DFT results

Formula & Space group & Case & Functional & Remark & Result & experimental value \\
\hline
Sr2PdAg & Fm-3m, No. 225 & - & revTPSS & doubtful: it includes the strain energy of another functional's geometry & energy per atom referenced to the P21/m structure 62.50 meV atom⁻¹ & - \\
GaAl6N4As3 & R3m & - & DFT-PBEsol & - & D(E) averaged from about 0.4 eV below to about 0.4 eV above EF 0.193 states/eV per atom & - \\
LuRu & Pm-3m, No. 221 & keeping the ScRu lattice & PET-OMat-S (machine-learned potential) & - & bulk modulus K 195 GPa & - \\
K2ScInO4 & P-6m2, No. 187 & - & PET-OMat-S (machine-learned potential) & - & volume per atom 14.6 Å³ per atom & - \\
Ti3Re8Al & P3m1 & - & DFT (r2SCAN) & doubtful: the average over energy may be far from the value at the Fermi level itself, and can even change the other way & D(E) averaged from about 0.4 eV below to about 0.4 eV above EF 0.755 states/eV per atom & - \\
Li4Sr4As3P & Pm, No. 6 & pressurized to 1 GPa & DFT-PBEsol & - & computed E_gap 0.96 eV & - \\
Te2Se & P63mc, No. 186 & +3% [0001] uniaxial strain & r²SCAN+rVV10 & - & me* 0.13 m₀ & - \\
alpha-Bi2Te3 & - & +0.8% [0001] uniaxial strain & DFT (LDA) & - & volume per atom 33.3 Å³ per atom & unstrained Bi2Te3 (R-3m): volume = 33.95 Å³/atom (diffraction) \\
PdSe2 & P63/mmc & - & PET-OMAD-S (machine-learned potential) & doubtful: it includes the strain energy of another functional's geometry & formation energy from the elements -0.02 eV/atom & - \\
GaInAl2N4 & C2/m & on the lattice of ScInAl2N4 & DFT (r2SCAN) & - & ΘD (elastic) 682.1 K & - \\
CaTaNO2 & I4/mcm & - & sX-LDA & - & computed min. direct gap 2.070 eV; hole eff. mass (directional harmonic avg.) 0.370 m₀ & CaTaNO2 (orthorhombic perovskite, Pnma): band gap = 2.4 eV (powder, diffuse reflectance) \\
Fe2GaC & P-6m2, No. 187 & (10-10) biaxial strain, ε = -1% & DFT (r2SCAN) & - & D(E) averaged from about 0.4 eV below to about 0.4 eV above EF 0.466 states/eV per atom; largest local spin magnetic moment μ_spin 1.587 μ_B; strain energy 2.298 meV atom⁻¹; mean in-plane stress (negative in compression) -3.630 GPa & - \\
Co3PdSe4S4 & C2/m, No. 12 & - & r²SCAN+rVV10 & - & computed E_gap 0.00 eV & - \\
Cu2InGaO4 & P-6m2, No. 187 & - & MACE-MPA-0 (machine-learned potential) & - & volume per atom 13.0 Å³ per atom & - \\
C16H16N2Se4 & P-1, No. 2 & keeping the C16H16N2S4 lattice & r²SCAN+D3(BJ)+SOC & - & computed min. direct gap 1.462 eV & - \\
L12 PuPt3 & - & - & HSE12s & - & computed E_gap 0.00 eV & band gap = 0 eV (AuCu3 type, metallic, no gap) \\